Computed values

PBE gives Hg2CdTe3 in C2, no. 5 an atomic volume of 33.3 A^3/atom.

PBE gives Ruddlesden-Popper barium orthoplumbate an atomic volume of 18.5 A^3/atom. As measured, Ba2PbO4 (I4/mmm) has a volume of 17.53 Å³/atom (diffraction).

LDA gives VAlSb in P3_112, no. 151 an atomic volume of 16.1 A^3/atom.

PBEsol predicts that GaAl3O6 in R-3, no. 148 has an atomic volume of 9.3 A^3/atom.

PET-OMAD-S+D3(BJ) (machine-learned potential) predicts that InGaPAs in Cm, no. 8 has an atomic volume of 23.3 A^3/atom.

PBEsol predicts that ScZn3 in P6_3/mmc, no. 194 has an atomic volume of 15.6 A^3/atom.

PBEsol gives NbW in Cmmm, no. 65 an atomic volume of 16.4 A^3/atom.

PET-OMat-S (machine-learned potential) predicts that NiP (nickel monophosphide) in Pbca, no. 61 has an atomic volume of 12.7 A^3/atom. Experiment gives it a volume of 12.72 Å³/atom (diffraction).

PET-OMat-S (machine-learned potential) predicts that gupeiite (triiron silicide) has an atomic volume of 10.9 A^3/atom. Measurements on it find a volume of 11.24 Å³/atom (diffraction).

PBEsol predicts that Al4As3P in P-43m, no. 215 has an atomic volume of 22.3 A^3/atom.

PET-OMat-S (machine-learned potential) gives Pt2Si3 in P63/mmc an atomic volume of 16.3 A^3/atom.

LDA predicts that zinc blende aluminum monophosphide has an atomic volume of 20.2 A^3/atom.

LDA predicts that spinel cadmium aluminum sulfide in Fd-3m, no. 227 has an atomic volume of 18.8 A^3/atom. As measured, CdAl2S4 (I-4) has a volume of 22.82 Å³/atom (diffraction).

r2SCAN predicts that CdHgTe2 in P-4m2 has an atomic volume of 35.4 A^3/atom.

PBEsol predicts that TaWMoP3 in Amm2, no. 38 has an atomic volume of 14.6 A^3/atom.

PET-OMat-S (machine-learned potential) gives TaNbC2 in P4/mmm, no. 123 an atomic volume of 11.3 A^3/atom.

LDA gives LaY2BiSe4 in P4/mmm an atomic volume of 25.2 A^3/atom.

PBEsol gives Ag5Cl3I2 in Immm, no. 71 an atomic volume of 22.9 A^3/atom.

GFN1-xTB (tight binding) predicts that Ge9SnSi2 in Cm, no. 8 has an atomic volume of 24.4 A^3/atom.

PBE+D3 gives hexagonal lanthanum sesquioxide in P-3m1, no. 164 an atomic volume of 16.2 A^3/atom. Experiment gives La2O3 (Ia-3) a volume of 18.62 Å³/atom (diffraction).

PBEsol gives Ge3SiO8 in P2/m an atomic volume of 9.0 A^3/atom.

PBEsol predicts that MgZnO2 in P4/mmm, no. 123 has an atomic volume of 9.6 A^3/atom.

PBE predicts that hexagonal close-packed zinc metal has an atomic volume of 15.0 A^3/atom. In the lab, it shows a volume of 15.21 Å³/atom (diffraction).

PBE predicts that Cu2Al3 in P-3m1, no. 164 has an atomic volume of 14.9 A^3/atom.